Computed values

Hg in P6/mmm by PBE (remark: without LO-TO splitting) => top zone-centre optical mode 50 cm^-1
Nb₂SiAs in No. 194 by PBEsol (remark: without LO-TO splitting) => top zone-centre optical mode 434 cm^-1
blue gold (AuIn₂), under biaxial strain of +3% in the (111) plane by r²SCAN (remark: without LO-TO splitting) => top zone-centre optical mode 120 cm^-1
ScInN₂ in No. 160 by MACE-MPA-0+D3(BJ) (machine-learned potential) (remark: without LO-TO splitting) => top zone-centre optical mode 563 cm^-1
NaAsCO in R3m by PBEsol (remark: without LO-TO splitting) => top zone-centre optical mode 1874 cm^-1
YAu₂ in No. 139 by PET-OMAD-S (machine-learned potential) (remark: without LO-TO splitting) => top zone-centre optical mode 174 cm^-1
zircon-type LuPO₄ in No. 141 by PBEsol (remark: without LO-TO splitting) => top zone-centre optical mode 1041 cm^-1; vs observed: highest zone-centre phonon = 1067 cm⁻¹ (295 K, micro-Raman)
rock-salt RbCl in Fm-3m by PBE (remark: without LO-TO splitting) => top zone-centre optical mode 102 cm^-1; vs observed: RbCl (Fm-3m): highest zone-centre phonon = 118 cm⁻¹ (film, far-infrared transmission)
InBNSb in R3m by r²SCAN (remark: without LO-TO splitting) => top zone-centre optical mode 883 cm^-1
CdCu₂S₂ in No. 139 by PET-OMat-S (machine-learned potential) (remark: without LO-TO splitting) => top zone-centre optical mode 256 cm^-1
hcp Re, under biaxial strain of +1.2% in the (0001) plane by EAM (force field) (remark: without LO-TO splitting) => top zone-centre optical mode 249 cm^-1
CoAgAl3 in P3m1 by PET-OMat-S (machine-learned potential) (remark: without LO-TO splitting) => top zone-centre optical mode 345 cm^-1
alpha-Ti in No. 194, at 6 GPa by r²SCAN (remark: without LO-TO splitting) => top zone-centre optical mode 199 cm^-1
rock-salt BaTe in Fm-3m by PBEsol (remark: without LO-TO splitting) => top zone-centre optical mode 95 cm^-1
AuCu₂In in No. 164 by PET-OMAD-S (machine-learned potential) (remark: without LO-TO splitting) => top zone-centre optical mode 210 cm^-1
VTaO₄ in No. 119 by MACE-MPA-0 (machine-learned potential) (remark: without LO-TO splitting) => top zone-centre optical mode 546 cm^-1
B2 MgY in Pm-3m, +1.6% uniaxial strain along [110] by MEAM (force field) (remark: without LO-TO splitting) => top zone-centre optical mode 162 cm^-1
L12 Pd₃Sn in No. 221 by PET-OMAD-S (machine-learned potential) (remark: without LO-TO splitting) => top zone-centre optical mode 203 cm^-1
RuMo in No. 166 by PBEsol (remark: without LO-TO splitting) => top zone-centre optical mode 161 cm^-1
Ti2VC3 in I4/mmm by LDA (remark: without LO-TO splitting) => top zone-centre optical mode 716 cm^-1
CdS in P63mc by PET-OMAD-S (machine-learned potential) (remark: without LO-TO splitting) => top zone-centre optical mode 292 cm^-1; vs observed: CdS (F-43m): highest zone-centre phonon = 246 cm⁻¹ (film, 4.1 nm, 100 K, in situ resonant Raman)
TiCu in No. 156 by PET-OMAD-S (machine-learned potential) (remark: without LO-TO splitting) => top zone-centre optical mode 251 cm^-1
rhombohedral BaTiO₃, ε_[0001] = +3%, uniaxial by PBEsol (remark: without LO-TO splitting) => top zone-centre optical mode 546 cm^-1; vs observed: unstrained BaTiO3 (R3m): highest zone-centre phonon = 522 cm⁻¹ (single crystal, Raman scattering)
GaAlN₂ in No. 160 by PET-OMAD-S (machine-learned potential) (remark: without LO-TO splitting) => top zone-centre optical mode 702 cm^-1